Simulation summary

GLLB-SC predicts that SnSi3 (No. 63) has a calculated smallest direct gap of 0.716 eV. HSE06 gives a nanosheet of alpha-GeSe (No. 62) (3-layer) a calculated smallest direct gap of 1.421 eV. Experiment gives GeSe (Pnma) a smallest direct gap of 1.52 eV (nanostructure, 4 layers, diffuse reflectance). PBEsol+D3(BJ) gives ZnLiKS2 (No. 119) a calculated smallest direct gap of 2.528 eV. r2SCAN gives the (001) surface of chlorargyrite (AgCl) (16.6 Å slab) a calculated smallest direct gap of 2.737 eV. In experiments on bulk AgCl (Fm-3m), the smallest direct gap is 5.1 eV (roughly, at an unstated temperature, from the absorption edge). LAK predicts that a (110)-oriented zinc-blende TiC surface (No. 216) (5.0 Å slab) (remark: doubtful: the gap is so narrow that the bands may be crossed or inverted) has a calculated smallest direct gap of 0.585 eV. rSCAN gives a (10-10)-oriented WZ AlAs surface (3.5 Å slab) a calculated smallest direct gap of 2.919 eV. Experiment gives bulk AlAs (F-43m) a smallest direct gap of 3.13 eV (Γ point). HSEsol predicts that a (11-20)-oriented Sn2GeSi surface (No. 160) (6.4-Å-thick slab passivated with hydrogen) has a calculated smallest direct gap of 1.946 eV. PBE0@PBE predicts that a (100)-oriented GaLiS2 surface (No. 33) (9.8 Å slab) has a calculated smallest direct gap of 4.382 eV. In experiments on bulk GaLiS2 (orthorhombic Pna21), the band gap is 4.15 eV (single crystal, optical absorption). LDA predicts that a (100)-oriented Si5C3Ge2 surface (No. 5) (15.3 Å slab) (remark: doubtful: the cells may differ in a second way, such as a distortion that only some of them made, so their differences needn't come from the stated change) has a calculated smallest direct gap of 0.493 eV. PBE+D3(BJ) predicts that a nanosheet of ZrSSe (No. 156) (2-layer) has a calculated smallest direct gap of 1.192 eV. rSCAN predicts that a nanosheet of 2H-WTe2 (layer number N = 1) has a calculated smallest direct gap of 1.224 eV. PBEsol predicts that a (0001)-oriented hexagonal Na3Sb surface (19.1 Å slab) has a calculated smallest direct gap of 0.509 eV. As measured, Na3Sb (hexagonal, P63/mmc) has a band gap of 1.1 eV (n-type photocathode). PBE+D3(BJ) gives a sheet of SnGeBi4Te8 (Cm) (1 layer) a calculated smallest direct gap of 0.489 eV. LDA predicts that a nanosheet of WS2 (No. 194) (3-layer) has a calculated smallest direct gap of 1.860 eV. Experiment gives bulk WS2 (P63/mmc) a smallest direct gap of 1.98 eV (300 K, A exciton transition energy, exciton binding not added). PBEsol predicts that a (10-10)-oriented Mg6SeTe5 surface (No. 164) (10.7 Å slab) (remark: doubtful: the gap is so narrow that the bands may be crossed or inverted) has a calculated smallest direct gap of 0.628 eV. PBE0@PBE gives a (10-10)-oriented WZ GaAs surface (6.9 Å slab) a calculated smallest direct gap of 2.433 eV. Experimentally, bulk GaAs (sphalerite, F-43m) has a band gap of 1.43 eV (at Γ). PBE+D3(BJ) predicts that a (110) surface slab of HgNa2O2 (~7 Å thick, outermost Hg replaced by Pb) has a calculated smallest direct gap of 1.395 eV. HSE06@PBE predicts that a (110)-oriented rock-salt MgSe surface (No. 225) (7.8 Å slab) has a calculated smallest direct gap of 2.177 eV. In the lab, bulk MgSe (zinc blende, F-43m) shows a band gap of 4.05 eV (300 K). PBEsol gives a (11-20)-oriented SnSi2Ge3 surface (No. 156) (6.1-Å-thick slab passivated with hydrogen) a calculated smallest direct gap of 1.425 eV. LDA predicts that the (100) surface of MgZn4S5 (Imm2) (7.6 Å film) has a calculated smallest direct gap of 2.819 eV. HSE06@PBE predicts that Hf3S4Se2 (No. 12) has a calculated smallest direct gap of 1.694 eV. PBE0@PBE gives a nanosheet of InI (No. 63) (layer number N = 1) a calculated smallest direct gap of 3.595 eV. HSE06 predicts that the (110) surface of TiSnS4 (Imma) (7.5 Å film) has a calculated smallest direct gap of 1.400 eV. r2SCAN predicts that cubic RbBH4 (F-43m) has a calculated smallest direct gap of 6.623 eV. PBE predicts that a (100)-oriented SnTiSr2O6 surface (No. 87) (5.6 Å slab) has a calculated smallest direct gap of 3.171 eV. HSE06@PBE gives a (11-20)-oriented ZrSiC2 surface (No. 160) (9.9 Å slab) a calculated smallest direct gap of 1.632 eV. PBE+D3(BJ) predicts that a (11-20)-oriented HgZnSSe surface (No. 156) (6.2 Å slab) has a calculated smallest direct gap of 1.600 eV. HSE06@PBE predicts that a nanosheet of Ga3SeS2 (No. 12) (layer number N = 1) has a calculated smallest direct gap of 3.205 eV. HSE06@PBE predicts that a (010)-oriented o-HfO2 surface (No. 29) (5.0 Å slab) has a calculated smallest direct gap of 5.426 eV. Measurements on bulk HfO2 (phase not stated) find a smallest direct gap of 5.9 eV. HSE03 gives a (010)-oriented TiZrO4 surface (No. 18) (12.8 Å slab) a calculated smallest direct gap of 4.001 eV. Measurements on bulk TiZrO4 (alloy, Pbcn) find a band gap of 3.65 eV (diffuse reflectance at room temperature). PBE0@PBE gives the (11-20) surface of wurtzite BeO (P63mc) (8.1 Å film) a calculated smallest direct gap of 8.329 eV. In the lab, bulk BeO (P63mc) shows a band gap of 10.6 eV. HSE06@PBE gives orthorhombic CaH2 a calculated smallest direct gap of 5.032 eV.